ordered Hf0.5Ti0.5C [R-3m, #166] was studied in DFT-PBE, where its atomic volume equals 11.4 Å³ per atom.
NiPdMnFe [Pmmm, #47] (in the FePtPdNi lattice) was studied in DFT-PBE, where its magnetization M equals 1.85 μ_B/atom.
ReW2TaS8 [P-6m2, #187] was studied in PBE+D3(BJ), where its ΔEf equals -0.87 eV/atom.
SiTi [Fm-3m, #225] (-1% biaxial strain parallel to (001)) was studied in DFT-PBEsol, where its Fermi-level density of states equals 0.282 states/eV per atom, its mean Fermi velocity ⟨vF⟩ equals 3.174 10⁵ m/s and its average in-plane normal stress (+ tensile, − compressive) equals -3.244 GPa.
Within DFT-PBEsol, rocksalt strontium oxide is found to have a bulk modulus of 94 GPa. Measurements on it find a bulk modulus of 88 GPa (ultrasonics).
Within optB88-vdW, an isolated sheet of lead(II) sulfide is found to have an E_vac − E_VBM of 4.65 eV.
Within DFT-PBE, ordered Ga0.5Al0.5 [R-3m, #166] (-1.5% biaxial strain parallel to (10-10)) is found to have a lattice parameter a of 3.006 Å, a volumetric mass density of 4.607 g/cm^3, an average nearest-neighbour interatomic distance of 2.845 Å, a shortest Ga–X distance (X in the first shell) of 2.845 Å, a distance from gallium to the furthest atom in its first coordination sphere of 3.006 Å and a strain along the (10-10) plane normal of 1.972 %.
Within DFT-PBEsol, lithium niobate [C2/m, #12] (ε_[010] = +1%, uniaxial) is found to have an atomic volume of 12.1 Å³ per atom. In experiments on unstrained LiNbO3 (R3c), the volume is 10.62 Å³/atom (diffraction).
PtZrAs2Br2 [Pm, #6] was studied in PET-OMat-S (machine-learned potential) (remark: doubtful: it includes the strain energy of another functional's geometry), where its ΔEf equals -0.68 eV/atom.
Within DFT-r2SCAN, alpha-gallium(III) oxide [R-3c, #167] is found to have a calculated Eg of 3.43 eV. When it is measured, the band gap is 5.1 eV (α, corundum).
Within DFT-HSE06, ordered Si0.5Sn0.5 [P6_3mc, #186] is found to have a calculated Eg of 0.69 eV.
Ge3Si3N8 [R3] (on the lattice of Hf3Si3N8) was studied in RPBE, where its calculated Eg equals 0.48 eV.
In3Al2As5 [Imm2] was studied in DFT (LDA), where its calculated Eg equals 0.32 eV.
Within CHGNet 0.3.0 (machine-learned potential), InAl2P3 [Cmc21] (-1.5% biaxial strain in the (001) plane) is found to have an atomic volume of 22.0 Å³ per atom.
Within DFT-r2SCAN, HgNa4Sb2 [R-3m, #166] (remark: doubtful) is found to have an εs of 9.8.
Ga2SbCl [P-6m2, #187] (P = 2 GPa) was studied in rev-vdW-DF2, where its lattice parameter a equals 3.525 Å, its unit-cell parameter c equals 18.81 Å, its volumetric mass density equals 4.867 g/cm^3, its average nearest-neighbour interatomic distance equals 2.607 Å, its shortest Cl–X distance (X in the first shell) equals 2.633 Å and its distance from chlorine to the furthest atom in its first coordination sphere equals 2.633 Å.
Ti2NbHfO8 [Pmmm, #47] was studied in DFT-PBE, where its lattice parameter a equals 3.075 Å, its b-axis lattice constant equals 6.678 Å, its unit-cell parameter c equals 6.778 Å, its volumetric mass density equals 5.906 g/cm^3, its average nearest-neighbour interatomic distance equals 2.015 Å and its shortest Hf–X distance (X in the first shell) equals 2.052 Å.
ordered GaAs0.5Sb0.5 [P3m1, #156] was studied in DFT-PBE, where its ΔEf equals -0.22 eV/atom.
Within DFT-PBEsol, Sn3SiGe5C9 [P31m] (+1% biaxial strain in the (0001) plane) is found to have a lattice parameter a of 5.814 Å, a unit-cell parameter c of 8.151 Å, a volumetric mass density of 5.953 g/cm^3, an average nearest-neighbour interatomic distance of 1.987 Å, a shortest Ge–X distance (X in the first shell) of 1.943 Å and a distance from germanium to the furthest atom in its first coordination sphere of 2.066 Å.
ordered Hf0.5Zr0.5O2 [P-4m2, #115] (under uniaxial strain of +1.6% in the [001] direction, other dimensions fixed) was studied in HSE06@PBE, where its calculated minimum direct band gap equals 6.372 eV.
Sn2HgMn2 [Cmce, #64] was studied in DFT-PBE, where its maximum site-projected spin moment equals 3.310 Bohr magnetons.
AgCuCl2 [P3m1] (+1.2% biaxial strain in the (0001) plane) was studied in AM05, where its me* equals 0.26 m₀.
A sheet of NbSe2 (+2% uniaxial strain along a shortest lattice vector) was studied in DFT-PBE, where its DOS near EF (about ±0.2 eV) equals 0.917 states/eV per atom, its strain-induced change in total energy equals 2.888 meV atom⁻¹ and its 2D uniaxial stress σ (positive in tension) equals 1.414 N/m.
CuZn2GaS4 [I-42m] (-1.5% uniaxial strain along [001]) was studied in r2SCANh, where its calculated minimum direct band gap equals 2.549 eV.